{"compound": "wurtzite BeTe", "space_group": "P63mc", "system": "+1.5% biaxial strain in the (11-20) plane", "method": "r2SCAN", "average volume per atom [Å^3/atom]": 23.2}
{"compound": "Al1 B8 In2 Ta1", "space_group": "P6/mmm", "method": "r²SCAN+SOC", "average volume per atom [Å^3/atom]": 11.3}
{"compound": "Co1 Cu1 Er1", "space_group": "Imma", "method": "PET-OMat-S (machine-learned potential)", "average volume per atom [Å^3/atom]": 15.5}
{"compound": "Br3 Hg1", "space_group": "C2", "method": "r2SCAN", "remark": "doubtful: it relaxed to a cell whose proportions differ from the given one's by over 8%", "average volume per atom [Å^3/atom]": 35.1}
{"compound": "RuGe", "space_group": "Pnma", "method": "HSE06", "average volume per atom [Å^3/atom]": 14.5}
{"compound": "Bi3 F4 Se4 Y1", "space_group": "P3m1", "method": "rVV10", "average volume per atom [Å^3/atom]": 22.6}
{"compound": "CsZnP", "space_group": "P63/mmc", "method": "r2SCAN", "average volume per atom [Å^3/atom]": 28.3}
{"compound": "Mo1 N1", "space_group": "P63/mmc", "measured": "Mo1 N1 (P63mc): volume 10.01 Å³/atom (diffraction)", "method": "LDA", "average volume per atom [Å^3/atom]": 9.6}
{"compound": "Zn2SSe", "space_group": "P-4m2", "method": "HSE06", "average volume per atom [Å^3/atom]": 21.5}
{"compound": "C1 Nb2 Se2", "space_group": "C2/m", "method": "rVV10", "average volume per atom [Å^3/atom]": 17.9}
{"compound": "Cr10 Re1 W1", "space_group": "C2/m", "method": "PET-OMat-S (machine-learned potential)", "average volume per atom [Å^3/atom]": 12.3}
{"compound": "Ag1 Bi1 Ca1 Sr1", "space_group": "F-43m", "method": "SCAN", "average volume per atom [Å^3/atom]": 29.6}
{"compound": "In4 Ir1 Pt1 Sr2", "space_group": "Amm2", "method": "HSE06", "average volume per atom [Å^3/atom]": 24.5}
{"compound": "TlHS", "space_group": "P-1", "method": "rVV10", "average volume per atom [Å^3/atom]": 23.9}
{"compound": "Mo2 N3 V4", "space_group": "C2", "method": "PET-OMat-S (machine-learned potential)", "average volume per atom [Å^3/atom]": 11.2}
{"compound": "Cs2 Pb2 Se4 Sr1", "space_group": "C2/m", "system": "-1% biaxial strain in the (001) plane", "method": "r2SCAN", "average volume per atom [Å^3/atom]": 36.6}